formula, symmetry, case, functional, remark, result, experimental value
tetragonal V4Si3GeS4, "I-42m, no. 121", -, rVV10, -, average DOS within approximately ±0.4 eV of the Fermi level 0.722 states/eV per atom; isotropic shear modulus μ (Hill approximation) 70.69 GPa; Young's modulus E in the Hill approximation 179.9 GPa; C11 263.2 GPa; C12 69.04 GPa; C13 75.29 GPa, -
cubic MgInGa4S8, "F-43m, no. 216", -, HSE12s, -, average DOS within approximately ±0.4 eV of the Fermi level 0.162 states/eV per atom, -
trigonal CSi11, "P3m1, no. 156", -, PBEsol, -, average DOS within approximately ±0.4 eV of the Fermi level 0.092 states/eV per atom, -
tetragonal CaMgScAg3, "I4/mmm, no. 139", -, r2SCAN, -, average DOS within approximately ±0.4 eV of the Fermi level 0.544 states/eV per atom; maximum phonon frequency at Γ (simulation cell) 220.3 cm⁻¹; energy relative to the composition-weighted average of Ca2ScAg3 and Mg2ScAg3 in their P4/mmm forms 13.57 meV atom⁻¹, -
trigonal Sn4S3SeTe4, "P3m1, no. 156", -, BEEF-vdW, doubtful: it relaxed to a cell whose proportions differ from the given one's by over 8%, average DOS within approximately ±0.4 eV of the Fermi level 0.398 states/eV per atom, -
monoclinic Ni4Ga4SiGe, "C2/m, no. 12", -, PBEsol, -, average DOS within approximately ±0.4 eV of the Fermi level 0.297 states/eV per atom; isotropic shear modulus μ (Hill approximation) 70.94 GPa; Young's modulus E in the Hill approximation 182.4 GPa; maximum phonon frequency at Γ (simulation cell) 362.0 cm⁻¹; energy relative to the composition-weighted average of Ni2Ga2Ge and Ni2Ga2Si in their P-3m1 forms 1.420 meV atom⁻¹; ν (Hill average) 0.286, -
tetragonal Sr4IrRu, "P4/mmm, no. 123", -, LAK, -, average DOS within approximately ±0.4 eV of the Fermi level 0.736 states/eV per atom, -
cubic HfCu3S4, "P-43m, no. 215", -, r²SCAN+SOC, -, average DOS within approximately ±0.4 eV of the Fermi level 0.729 states/eV per atom, -
triclinic Cr8MgGa, "P-1, no. 2", -, WC, -, average DOS within approximately ±0.4 eV of the Fermi level 0.818 states/eV per atom, -
monoclinic Mg2CoZn2Cu, "C2/m, no. 12", -, optB86b-vdW, -, average DOS within approximately ±0.4 eV of the Fermi level 0.476 states/eV per atom; energy relative to the composition-weighted average of Mg2CoZn3 and Mg2CoCu3 in their R-3m forms -26.62 meV atom⁻¹, -
orthorhombic Zr4Mo4Al3Ga, "Amm2, no. 38", -1.2% biaxial strain in the (001) plane, HSE06, -, average DOS within approximately ±0.4 eV of the Fermi level 0.415 states/eV per atom; mean in-plane stress σ∥ (positive = tensile) -3.767 GPa, -
orthorhombic AuPd, "Pmma, no. 51", on the lattice of AuAg, r²SCAN+rVV10, -, average DOS within approximately ±0.4 eV of the Fermi level 0.824 states/eV per atom, -
monoclinic Pb4Hg2Se2TeS3, "C2, no. 5", on the lattice of Cd4Hg2Se2TeS3, WC, -, average DOS within approximately ±0.4 eV of the Fermi level 0.252 states/eV per atom, -
monoclinic MgHf2In3, "P2/m, no. 10", -, optPBE-vdW, -, average DOS within approximately ±0.4 eV of the Fermi level 0.419 states/eV per atom, -
tetragonal Rh2PdAuNi4Ge4, "I4mm, no. 107", -0.8% biaxial strain in the (001) plane, BLYP, -, average DOS within approximately ±0.4 eV of the Fermi level 0.306 states/eV per atom, -
orthorhombic TiVO4, "Pnc2, no. 30", -, MVS, -, average DOS within approximately ±0.4 eV of the Fermi level 0.398 states/eV per atom; spin polarisation near the Fermi level 99.82 %; max. atomic spin moment ms 1.017 μB, -
orthorhombic InGa5PBi5, "Pmm2, no. 25", -, LDA, -, average DOS within approximately ±0.4 eV of the Fermi level 0.156 states/eV per atom, -
orthorhombic Ta2SnVS8, "Pmm2, no. 25", -, r²SCAN+rVV10, -, average DOS within approximately ±0.4 eV of the Fermi level 0.306 states/eV per atom; spin polarisation near the Fermi level -18.57 %; max. atomic spin moment ms 1.480 μB, -
tetragonal YMgPt2Sb2, "P-4m2, no. 115", -, HSE06, -, average DOS within approximately ±0.4 eV of the Fermi level 0.293 states/eV per atom, -
orthorhombic Ta5W, "Cmmm, no. 65", -, r2SCAN, -, average DOS within approximately ±0.4 eV of the Fermi level 1.063 states/eV per atom; maximum phonon frequency at Γ (simulation cell) 180.4 cm⁻¹, -
tetragonal Sc4HfZrIn2, "I4/mmm, no. 139", -, HSE12s, -, average DOS within approximately ±0.4 eV of the Fermi level 0.760 states/eV per atom; isotropic shear modulus μ (Hill approximation) 46.88 GPa; Young's modulus E in the Hill approximation 117.0 GPa; maximum phonon frequency at Γ (simulation cell) 243.2 cm⁻¹; energy relative to the composition-weighted average of Sc2ZrIn and Sc2HfIn in their P4/mmm forms 0.190 meV atom⁻¹; ν (Hill average) 0.248, -
rock-salt yttrium monosulphide, "Fm-3m, no. 225", -, r2SCAN, -, average DOS within approximately ±0.4 eV of the Fermi level 0.425 states/eV per atom; isotropic shear modulus μ (Hill approximation) 47.68 GPa; Young's modulus E in the Hill approximation 123.5 GPa; C11 248.4 GPa; C12 26.81 GPa; C44 24.90 GPa, "shear modulus = 48.88 GPa (single crystal, isotropic average of ultrasonic single-crystal elastic constants), Young's modulus = 125.5 GPa (single crystal, isotropic average of ultrasonic single-crystal elastic constants), C11 = 250 GPa, C12 = 20 GPa, C44 = 30 GPa"
tetragonal CoPd2Al3, "P4/mmm, no. 123", -, WC, -, average DOS within approximately ±0.4 eV of the Fermi level 0.421 states/eV per atom; spin polarisation near the Fermi level 4.47 %; max. atomic spin moment ms 0.463 μB, -
monoclinic Pt2SSeTe2, "Cm, no. 8", -, HSE12, -, average DOS within approximately ±0.4 eV of the Fermi level 0.191 states/eV per atom, -